Computed values

Calculations on GaBS₂ in P6̄m2, #187 (-2.4% (0001) biaxial strain) with LDA yield a volume of 15.9 Å³ per atom.

With LDA, we obtain for PdSe₂O₅ in C2/c, #15 (-3% (010) biaxial strain) a volume of 12.5 Å³ per atom. Experiment gives unstrained PdSe2O5 (C2/c) a volume of 14.49 Å³/atom (193 K, diffraction).

With MACE-MPA-0 (machine-learned potential), we obtain for AlIn₂GaO₆ in R3, #146 (-1.5% (0001) biaxial strain) a volume of 11.0 Å³ per atom.

With MACE-MPA-0+D3(BJ) (machine-learned potential), we obtain for α-ScHO2 in Pnma a volume of 9.8 Å³ per atom.